Calculated properties

Formula & Symmetry & Functional & Volume [Å³/atom] & observed \\
\hline
ZrTa$_{8}$Nb$_{2}$ & C2/m & r2SCAN & 18.4 & - \\
Mg$_{6}$ZnCrO$_{8}$ & P4/mmm & r2SCAN+U & 9.5 & - \\
Ca$_{2}$AgPuO$_{6}$ & C2/m & r2SCAN & 14.5 & - \\
K$_{2}$IrO$_{4}$ & C2/m & r2SCAN & 14.7 & - \\
Sr2CaPd4As3 & P-4m2 & r2SCAN & 21.1 & - \\
Mg$_{2}$IrAg & P4/mmm & r2SCAN & 16.3 & - \\
Sr$_{3}$Ni$_{3}$Si$_{7}$ & Amm2 & r2SCAN & 17.8 & - \\
CaMg3(CO3)4 & R32 & r2SCAN & 10.1 & volume 10.19 Å³/atom (diffraction) \\
RbCeCr$_{2}$O$_{8}$ & C2/m & r2SCAN+U & 19.0 & - \\
K$_{8}$P$_{2}$S & Immm & r2SCAN+rVV10 & 31.3 & - \\
LaScAg$_{2}$Sn$_{2}$ & P3m1 & r2SCAN & 24.2 & - \\
Na$_{3}$LiNp$_{2}$O$_{6}$ & C2/m & r2SCAN+U & 13.7 & - \\
Ag$_{4}$Zn$_{8}$Al & Pmm2 & r2SCAN & 15.8 & - \\
Tl$_{2}$OsBr$_{4}$F$_{2}$ & C2/m & r2SCAN+rVV10 & 25.3 & - \\
RhPt$_{6}$Ga & Fmmm & r2SCAN & 15.0 & - \\
LaIrGe & P2$_{1}$3 & r2SCAN & 23.0 & - \\
Mg$_{5}$Ga & P$\bar{6}$m2 & r2SCAN & 21.5 & - \\
PuP2H8Cl6 & Fm-3m & r2SCAN+rVV10 & 17.8 & - \\
FeRuPtGa & F-43m & r2SCAN & 13.8 & - \\
Tl$_{2}$NiNp$_{3}$O$_{12}$ & C2/m & r2SCAN & 17.2 & - \\
Co$_2$F$_7$K$_2$Na & C2 & r2SCAN+U & 14.3 & - \\
CsTlSiSe3 & P-1 & r2SCAN+rVV10 & 32.5 & - \\
NaBaPuCl$_{6}$ & P$\bar{3}$1c & r2SCAN+U & 32.3 & - \\
Mg$_{3}$(PO$_{4}$)$_{2}$·22H$_{2}$O & P$\bar{1}$ & r2SCAN+rVV10 & 8.1 & volume 8.44 Å³/atom (diffraction) \\
niobium oxynitride & Fdd2 & r2SCAN & 10.8 & NbON (P21/c): volume 10.65 Å³/atom (diffraction) \\
CuAuSeS3 & P21/m & r2SCAN & 20.6 & - \\
CuFeF$_{5}$ & P$\bar{1}$ & r2SCAN+U & 12.9 & - \\
TaPd$_{5}$ & Cmmm & r2SCAN & 15.2 & - \\
Pd$_{6}$Au$_{5}$S & Immm & r2SCAN & 16.1 & - \\
Mn3GeN & Cmcm & r2SCAN & 12.9 & - \\
C$_{2}$H$_{6}$Cl$_{3}$O$_{2}$Ta & P$\bar{1}$ & r2SCAN+rVV10 & 13.2 & volume 13.59 Å³/atom (100 K, diffraction) \\
Ca$_{6}$ZnIn$_{3}$ & P2$_{1}$/m & r2SCAN & 29.3 & - \\